Computed values

When Ag3In4 [I4/mmm] (+1.5% biaxial strain in the (001) plane) is calculated with DFT-LDA, the a-axis length is 3.125 Å, the lattice parameter c is 28.84 Å, the crystal density is 9.231 g/cm^3, the mean distance to the closest neighbouring atom is 2.955 Å, the shortest Ag–neighbor distance in the first coordination shell is 2.944 Å and the distance from Ag to its farthest first-shell neighbor is 3.125 Å.
When MnZnO2 [Pmc21] (biaxial ε∥ = -3%, (001) plane) is calculated with GGA-PBE, the calculated electronic band gap is 0.00 eV.
When ordered Ge0.5Si0.5O2 [P-6m2] is calculated with GGA-PBEsol, the formation enthalpy is -2.22 eV per atom.
Experiment gives MgSiAs2 (I-42d) an optical gap of 1.83 eV (at an unstated temperature). We ran rSCAN on MgSiAs2 [R-3m] and found that its calculated electronic band gap is 0.00 eV.
We ran GGA-PBE on Fe3CoPt4Mn4 [Pmm2] and found that its density of states N(E) averaged over approximately EF ± 0.4 eV is 1.097 states/eV per atom, its spin polarization near the Fermi level is -28.09 % and its highest spin moment of any atom is 3.540 μ_B.
We ran GGA-PBE on YPb2TaO6 [P4/mmm] (on the lattice of ScPb2TaO6) and found that its min. optical phonon freq. at Γ (imag. as negative) is -260.4 cm-1.
When NiCo2CuAl2 [P-4m2] is calculated with PET-OMat-S (machine-learned potential), the formation enthalpy is 0.15 eV per atom.
We ran GGA-PBE on Mg2ZnO3 [P-3m1] (-1.5% uniaxial strain along [0001]) and found that its mean atomic volume is 9.8 Å³ per atom.
Measurements on unstrained Sm3InN (Pm-3m) find a volume of 23.64 Å³/atom (diffraction). We ran GGA-PBE on inverse perovskite Sm3InN (uniaxial strain ∥ [001]: +0.75%) and found that its mean atomic volume is 25.2 Å³ per atom.
When Pb2HfSnO6 [Pmm2] (+3.6% biaxial strain in (001), no Poisson relaxation) is calculated with CHGNet 0.3.0 (machine-learned potential), the energy relative to the unstrained structure is 28.02 meV atom⁻¹ and the mean in-plane stress σ∥ (positive = tensile) is 8.216 GPa.
We ran GGA-PBE on Hf3TaNb2C6 [P-3m1] (+2.4% biaxial strain in (11-20), no Poisson relaxation) and found that its mean distance to the closest neighbouring atom is 2.291 Å, its shortest C–neighbor distance in the first coordination shell is 2.272 Å and its distance from C to its farthest first-shell neighbor is 2.377 Å.
When CdZn4SSe4 [Imm2] (+3.6% shear strain between [001] and [100]) is calculated with GGA-PBEsol, the harmonic average of the effective mass of holes over crystal directions is 0.234 m_0, the energy relative to the unstrained structure is 3.322 meV atom⁻¹ and the τ_shear is 1.299 GPa.
When HfCo5NiGe6 [Cmm2] (at a pressure of 5 GPa) is calculated with GGA-PBEsol, the mean atomic volume is 12.4 Å³ per atom.
When BaSrZrSnO6 [F-43m] (uniaxial strain ∥ [001]: +3%) is calculated with GGA-PBEsol, the mean atomic volume is 14.2 Å³ per atom.
When ordered In0.75Ga0.25Se [I-42m] (biaxial ε∥ = +1%, (001) plane) is calculated with DFT-LDA (remark: without LO-TO splitting), the maximum zone-center phonon frequency (no LO-TO splitting) is 254 cm-1.
In the lab, PbF2 (Fm-3m) shows a volume of 18.02 Å³/atom (diffraction). When PbF2 [P41212] is calculated with DFT-LDA, the mean atomic volume is 16.4 Å³ per atom.
When PdCo2 [P63/mmc] is calculated with GGA-PBE, the density of states N(E) averaged over approximately EF ± 0.2 eV is 1.157 states/eV per atom, the spin polarization near the Fermi level is -78.64 % and the highest spin moment of any atom is 1.900 μ_B.
In the lab, Sn3N4 (γ, spinel, Fd-3m) shows a shear modulus of 64 GPa (nanoindentation). We ran MACE-MPA-0+D3(BJ) (machine-learned potential) on β-Sn3N4 and found that its modulus of rigidity (Hill average) is 36.16 GPa, its Hill-averaged Young's modulus is 99.85 GPa, its second-order elastic constant C11 is 189.2 GPa, its second-order elastic constant C12 is 113.8 GPa, its second-order elastic constant C13 is 103.9 GPa and its second-order elastic constant C33 is 237.9 GPa.
We ran GGA-PBE on HfZrSnS6 [P3m1] (at a pressure of 4 GPa) and found that its (V − V0)/V0 is -5.052 %.
When HfCoNiSi2 [I-4m2] (-1.5% uniaxial strain along [001]) is calculated with GGA-PBE, the avg. transverse strain εT is 0.566 %.
We ran DFT-LDA on CaMnS3 [P63mc] (remark: doubtful: it includes the strain energy of another functional's geometry) and found that its formation enthalpy is -1.17 eV per atom.
When Ga5AlN6 [Cm] (biaxial ε∥ = -3.6%, (001) plane) is calculated with HSE06@PBE, the calculated Eg^dir is 3.768 eV.
When Fe2BiAsO6 [R3] (no spin) is calculated with PBE+U, the density of states N(E) averaged over approximately EF ± 0.2 eV is 0.461 states/eV per atom.
When Ti2V2CN [C2/m] (biaxial ε∥ = +1%, (001) plane) is calculated with GGA-PBEsol, the mean atomic volume is 11.6 Å³ per atom.
In the lab, Mg0.5Zn0.5O (alloy) shows a band gap of 4.5 eV (film, metastable solid solution). When ordered Mg0.5Zn0.5O [P3m1] is calculated with GGA-PBEsol, the calculated electronic band gap is 1.64 eV.
We ran r2SCAN meta-GGA on ordered Rb0.5K0.5Cl [P4/mmm] (uniaxial strain ∥ [100]: +1%) and found that its static relative permittivity is 5.2.
We ran GGA-PBEsol on Co4N [Pm-3m] (in the ferromagnetic phase) and found that its magnetic moment per atom is 1.26 Bohr magnetons per atom.
We ran GFN1-xTB (tight binding) on B6As5N [P31m] and found that its bulk modulus B is 181 GPa.
Experimentally, Ag (Fm-3m) has a shear modulus of 30.3 GPa (fcc), a Young's modulus of 75.8 GPa (fcc, average), a C11 of 122 GPa (cubic, single crystal, 298 K, adiabatic) and a C12 of 93.4 GPa (A1, single crystal, 298 K, adiabatic). When 3C-Ag is calculated with GGA-PBE, the density of states N(E) averaged over approximately EF ± 0.2 eV is 0.274 states/eV per atom, the average Fermi velocity is 14.04 10⁵ m/s, the modulus of rigidity (Hill average) is 27.35 GPa, the Hill-averaged Young's modulus is 74.48 GPa, the second-order elastic constant C11 is 109.5 GPa and the second-order elastic constant C12 is 80.12 GPa.
When InBSb2 [R3m] is calculated with GGA-PBEsol, the a-axis length is 4.081 Å, the lattice parameter c is 21.28 Å, the crystal density is 5.993 g/cm^3 and the mean distance to the closest neighbouring atom is 2.426 Å.
When wurtzite HgTe (relaxed from Cmc2_1) is calculated with PBE+D3, the E − EWZ is 0.00 meV atom⁻¹.
We ran GGA-PBE on tetragonal NaAlH4 (biaxial ε∥ = -1.5%, (001) plane) and found that its calculated electronic band gap is 4.64 eV.